Simulation summary

Calculations on Ni2PdS4 (Cmmm) (at 12 GPa) with HSE yield a density of states N(E) averaged over approximately EF ± 0.2 eV of 0.385 states/eV per atom.

Calculations on monoclinic HfTiTe4 (hafnium titanium telluride) (P2/m) with rVV10 yield a density of states N(E) averaged over approximately EF ± 0.2 eV of 0.413 states/eV per atom, a Voigt–Reuss–Hill shear modulus of 19.45 GPa, an aggregate Young's modulus Y (VRH) of 48.46 GPa and a Poisson's ratio (Hill) of 0.246.

With GGA-PBEsol, we obtain for rhombohedral Pb3SnO6 (lead tin oxide) (R-3) a reciprocal of the direction-averaged inverse hole effective mass of 1.566 m_e, a Voigt–Reuss–Hill shear modulus of 50.26 GPa, an aggregate Young's modulus Y (VRH) of 130.1 GPa, an elastic modulus C11 of 190.5 GPa and an elastic modulus C12 of 97.70 GPa.

With GGA-PBEsol, we obtain for Pb2Nb2O7 (Cmc21) a heat of formation of -2.21 eV/atom.

With GGA-PBEsol, we obtain for orthorhombic Ca2MgSbAs (Cmc21) (remark: doubtful) a mean high-frequency relative permittivity of 10.60, a mean κ_lat (T = 300 K) of 1.446 W/(m·K), a mean phonon thermal conductivity κph at 300 K, excluding phonon-isotope scattering of 1.461 W/(m·K) and an orientationally averaged refractive index in the long-wavelength limit of 3.256.

Calculations on tetragonal intermetallic CuRh3 (P4/mmm) with r²SCAN yield a density of states N(E) averaged over approximately EF ± 0.2 eV of 0.988 states/eV per atom, a mean Fermi velocity ⟨vF⟩ of 3.991 10⁵ m/s, a directionally averaged bare plasma frequency of 6.551 eV, an unscreened plasma energy in the basal plane of 6.934 eV, an intraband plasma energy for polarisation parallel to the c axis of 5.709 eV and an orientationally averaged ρλ figure of merit of 6.186 10⁻¹⁶ Ω m².

With LDA, we obtain for tetragonal MgAg2GeS4 (P-42m) (on the lattice of MgAg2SnS4) a calculated energy band gap of 0.38 eV.

With PET-OMAD-S (machine-learned potential), we obtain for HgPb3Se3Te (R3m) (at 6 GPa) a mean atomic volume of 24.1 Å³/atom.

With HSE, we obtain for AlNi3Pt4 (I4/mmm) a magnetization M of 0.54 μ_B/atom.

Calculations on rhombohedral ScZrP2 (scandium zirconium phosphide) (R-3m) with PET-OMAD-S (machine-learned potential) (remark: without LO-TO splitting) yield a highest Γ-point phonon frequency of 356 1/cm.

With rVV10, we obtain for rhombohedral Sn2SiSe6 (R-3) (on the lattice of Sn2GeSe6) a lowest zone-centre optic mode frequency (negative when imaginary) of 53.48 1/cm.

With HSE, we obtain for TiReSeTe3 (P3m1) (remark: doubtful) a largest atomic spin magnetic moment of 0.127 Bohr magnetons.

Calculations on trigonal PbGe2Si5 (P3m1) with LDA yield a K0 of 77 GPa.

With HSE, we obtain for layered hexagonal MgMoN2 (-1% uniaxial strain along [0001]) a calculated lowest direct bandgap of 2.350 eV.

With SCAN, we obtain for hexagonal HfTe (hafnium telluride) (P63mc) an energy per atom referenced to the P-6m2 structure of 533.2 meV/atom.

With GGA-PBEsol, we obtain for Ti2SiGe3 (C2) a density of states N(E) averaged over approximately EF ± 0.2 eV of 0.362 states/eV per atom, a directionally averaged bare plasma frequency of 4.944 eV and an orientationally averaged ρλ figure of merit of 13.38 10⁻¹⁶ Ω m².

With GGA-PBEsol, we obtain for tetragonal intermetallic ScRh2Cu (P4/mmm) a mean atomic volume of 14.1 Å³/atom.

With mBEEF, we obtain for rhombohedral Mg2GaBiO6 (magnesium gallium bismuth oxide) (R3) (-1.5% biaxial strain in the (10-10) plane) a mean atomic volume of 10.8 Å³/atom.

With HSE, we obtain for rhombohedral Sc5Al2N7 (scandium aluminum nitride) (R-3m) (+1.5% biaxial strain in the (0001) plane, other dimensions held) a calculated lowest direct bandgap of 2.548 eV.

With GGA-PBEsol, we obtain for tetragonal intermetallic MnFeAgAl3 (I4/mmm) a mean atomic volume of 13.3 Å³/atom.

Calculations on cubic Zr3SnO8 (zirconium tin oxide) (P-43m) with LDA yield a mean atomic volume of 10.9 Å³/atom.

With GGA-PBEsol, we obtain for tetragonal intermetallic Mg2Y2AgAu3 (I4mm) a mean atomic volume of 20.1 Å³/atom.

With GGA-PBEsol, we obtain for orthorhombic intermetallic ZrAuCuSn (Pmmm) a K0 of 132 GPa.

With PBEsol+SOC, we obtain for tetragonal strontium selenogallate (SrGa2Se4) (I422) a calculated energy band gap of 1.72 eV.

Calculations on tetragonal lead dioxide (PbO2) (I41/amd) (+3% biaxial strain in the (100) plane, other dimensions held) with LDA (remark: without LO-TO splitting) yield a highest Γ-point phonon frequency of 629 1/cm. In the lab, unstrained PbO2 (P42/mnm) shows a highest zone-centre phonon of 653 cm⁻¹ (Raman).

With HSE06@PBE, we obtain for cubic rubidium hexabromotellurate a calculated lowest direct bandgap of 2.875 eV.

Calculations on chalcopyrite silver gallium telluride (-1.5% biaxial strain in the (110) plane) with PET-OMat-S (machine-learned potential) yield a lowest zone-centre optic mode frequency (negative when imaginary) of 24.94 1/cm.

With r2SCAN-L, we obtain for tetragonal HfPdCoSi2 (hafnium palladium cobalt silicide) (I-4m2) a mean atomic volume of 14.4 Å³/atom.

With BEEF-vdW, we obtain for rhombohedral MgBi2Te4 (magnesium bismuth telluride) (R-3m) a calculated lowest direct bandgap of 0.819 eV.

With mTASK, we obtain for 10H-SiC (P3m1) (-0.5% uniaxial strain along [0001]) a calculated energy band gap of 2.79 eV. Measurements on unstrained SiC (phase not stated) find a band gap of 3.3 eV.

With GGA-PBEsol, we obtain for TaNb3C3 (R3m) an electrical resistivity at 300 K of 76.7 uOhm cm.

With MACE-MPA-0 (machine-learned potential), we obtain for orthorhombic magnesium orthostannate (Mg2SnO4) (Pbam) a heat of formation of -2.39 eV/atom.